DFT results

Within B3LYP, AgCuAsO₄ [I-4] is found to have a theoretical largest energy gap near the Fermi level of 2.433 eV, a theoretical energy gap between occupied and unoccupied states of 2.433 eV and a largest single-site spin moment (m_max) of 0.718 μ_B.
Within BEEF-vdW, Sb substituting for Zr in Hf2ZrS4Se2 [P1] (1 in 4) is found to have a theoretical largest energy gap near the Fermi level of 0.811 eV and a theoretical energy gap between occupied and unoccupied states of 0.000 eV.
In_{Hf} in ordered Sr₀.₅Ca₀.₅HfO₃ [Imm2] (1 in 6) was studied in HSE06 hybrid DFT, where its theoretical largest energy gap near the Fermi level equals 5.364 eV, its theoretical energy gap between occupied and unoccupied states equals 0.000 eV, its total spin magnetic moment of the cell equals 1 μ_B and its largest single-site spin moment (m_max) equals 0.222 μ_B.
Within rVV10, As_{P} in diphosphorus trisulfide (P₂S₃) [Pmn2₁] (1 in 16) is found to have a theoretical largest energy gap near the Fermi level of 2.100 eV and a theoretical energy gap between occupied and unoccupied states of 2.100 eV.
Mg2Mo3O8 [P63mc] was studied in DFT-LDA, where its theoretical largest energy gap near the Fermi level equals 0.829 eV and its theoretical energy gap between occupied and unoccupied states equals 0.829 eV.
Within TM, stannite-type Cu₂CdGeTe₄ is found to have a theoretical largest energy gap near the Fermi level of 0.273 eV and a theoretical energy gap between occupied and unoccupied states of 0.067 eV.
B_{Si} (site 4 of 5) in Ti₃Si₅C₈ [Pm] (1 in 10) was studied in r2SCAN meta-GGA, where its theoretical largest energy gap near the Fermi level equals 0.675 eV and its theoretical energy gap between occupied and unoccupied states equals 0.675 eV.
Ba_{K} (9-fold site) in K₂HZnSbS₄ [P-1] (1 in 8) was studied in HSE06 hybrid DFT (remark: doubtful: a missing or small moment may come from starting with too little spin, or none), where its theoretical largest energy gap near the Fermi level equals 2.527 eV and its theoretical energy gap between occupied and unoccupied states equals 0.000 eV.
Sc₂InAl₃N₆ [Pmm2] was studied in HSE06 hybrid DFT, where its theoretical largest energy gap near the Fermi level equals 2.459 eV and its theoretical energy gap between occupied and unoccupied states equals 2.459 eV.
Within PBEsol+U, Na_{Ti} in tetragonal strontium titanium oxide (1 in 8) (remark: doubtful: the moment doesn't fit the electron count, so bands are partly filled on this k-mesh) is found to have a theoretical largest energy gap near the Fermi level of 2.532 eV and a theoretical energy gap between occupied and unoccupied states of 0.000 eV. When SrTiO3 (perovskite, I4/mcm) is measured, the band gap is 3.25 eV (single crystal, 8 K, time-gated photoluminescence).
Rb4MoS4 [P-43m] was studied in DFT (PBEsol), where its theoretical largest energy gap near the Fermi level equals 1.748 eV and its theoretical energy gap between occupied and unoccupied states equals 0.262 eV.
Within HSE06 hybrid DFT, Er_{Mo} in powellite (calcium molybdenum oxide) (1 in 8) (remark: doubtful) is found to have a theoretical largest energy gap near the Fermi level of 1.445 eV. When undoped CaMoO4 (I41/a) is measured, the band gap is 4.76 eV (single crystal, optical absorption edge).